{"formula": "orthorhombic Ta3Pt4Cu", "sg": "Pmmm, #47", "xc": "HISS", "density of states within about 0.2 eV of the Fermi level [states/eV per atom]": 0.395, "shear modulus (Hill average) [GPa]": 104.8, "Young's modulus (Hill average) [GPa]": 277.5, "Poisson's ratio (Hill average)": 0.324, "longitudinal speed of sound in a polycrystal [km/s]": 4.644, "transverse speed of sound in a polycrystal [km/s]": 2.368}
{"formula": "tetragonal AgGaSnO4", "sg": "I-4, #82", "xc": "SevenNet-0 (machine-learned potential)", "volume [Å³/atom]": 17.0}
{"formula": "Pt", "sg": "Fm-3m", "case": "+1% uniaxial strain along [111]", "xc": "GGA-PBEsol", "density of states within about 0.2 eV of the Fermi level [states/eV per atom]": 1.790, "mean Fermi velocity [10⁵ m/s]": 4.293, "Drude plasma energy (mean over directions) [eV]": 8.925, "Drude plasma energy (in the basal plane) [eV]": 9.036, "Drude plasma energy (along c) [eV]": 8.701, "resistivity times mean free path, ρλ (mean over directions) [10⁻¹⁶ Ω m²]": 3.450, "lab value": "unstrained Pt (Fm-3m): plasma energy = 5.1 eV, plasma energy = 5.15 eV (Drude fit by eye to infrared optical constants); unstrained Pt (fcc, Fm-3m): plasma energy = 5.15 eV (optical)"}
{"formula": "monoclinic ordered InP0.6As0.2Sb0.2", "sg": "Cm, #8", "xc": "evGW@r²SCAN", "calculated smallest direct gap [eV]": 0.667}
{"formula": "wurtzite BeTe", "sg": "P63mc, #186", "xc": "DD-PBE0", "calculated band gap [eV]": 2.97, "lab value": "BeTe (F-43m): band gap = 2.8 eV"}
{"formula": "cubic CaBrF", "sg": "F-43m, #216", "xc": "r²SCAN+D3(BJ)-ATM", "remark": "doubtful: the cell and its end members may not have kept one structure", "energy of mixing from CaF2 and CaBr2 in the Fm-3m structure [meV/atom]": 336.8}
{"formula": "triclinic V2O5", "sg": "P-1, #2", "case": "-2% strain applied along the [100] axis", "xc": "PET-OMat-S+D3(BJ) (machine-learned potential)", "lowest optical phonon at the zone centre (negative if imaginary) [cm⁻¹]": 78.35}
{"formula": "Zn4Al", "sg": "C2/m", "xc": "GGA-PBEsol", "lattice constant a [Å]": 8.363, "lattice constant b [Å]": 3.847, "lattice constant c [Å]": 5.998, "density [g/cm³]": 6.506, "mean distance to the nearest neighbour [Å]": 2.609, "β of the conventional cell [°]": 130.3}
{"formula": "monoclinic Rh4IrPtCu6", "sg": "Cm, #8", "xc": "SOGGA", "density of states within about 0.4 eV of the Fermi level [states/eV per atom]": 1.091}
{"formula": "cubic ordered LiMg0.5Zn0.5", "sg": "Fm-3m, #225", "xc": "GGA-PBEsol", "lowest optical phonon at the zone centre (negative if imaginary) [cm⁻¹]": 136.8, "electron-phonon coupling constant λ": 0.499, "electrons' mean free path at 300 K [nm]": 9.420}
{"formula": "tetragonal WRuAl2", "sg": "I4/mmm, #139", "case": "lattice fixed to that of WRuNi2", "xc": "GGA-PBEsol", "density of states within about 0.2 eV of the Fermi level [states/eV per atom]": 0.581, "mean Fermi velocity [10⁵ m/s]": 6.257, "Drude plasma energy (mean over directions) [eV]": 7.408, "Drude plasma energy (in the basal plane) [eV]": 7.618, "Drude plasma energy (along c) [eV]": 6.968, "resistivity times mean free path, ρλ (mean over directions) [10⁻¹⁶ Ω m²]": 6.264}
{"formula": "rhombohedral Na2Li2SrP2", "sg": "R-3m, #166", "xc": "r²SCAN+D3(BJ)-ATM", "lowest optical phonon at the zone centre (negative if imaginary) [cm⁻¹]": 108.0, "mean electronic relative permittivity": 6.369, "long-wavelength refractive index (mean over directions)": 2.524}
{"formula": "Zr3N2", "sg": "R-3m", "case": "+2.4% uniaxial strain along [1-100]", "xc": "HSE06", "remark": "without LO-TO splitting", "top optical phonon [cm-1]": 491}
{"formula": "RbSr2O6At", "sg": "R-3", "xc": "EV93", "mean electronic relative permittivity": 3.287, "long-wavelength refractive index (mean over directions)": 1.813, "birefringence (extraordinary less ordinary index)": 0.044}
{"formula": "SnGe3S2Se2", "sg": "R3m", "case": "-1.5% biaxial strain in the (0001) plane", "xc": "SG4", "volume [Å³/atom]": 20.9}
{"formula": "trigonal NbVRuC", "sg": "P-3m1, #164", "xc": "optB88-vdW", "density of states within about 0.2 eV of the Fermi level [states/eV per atom]": 0.766}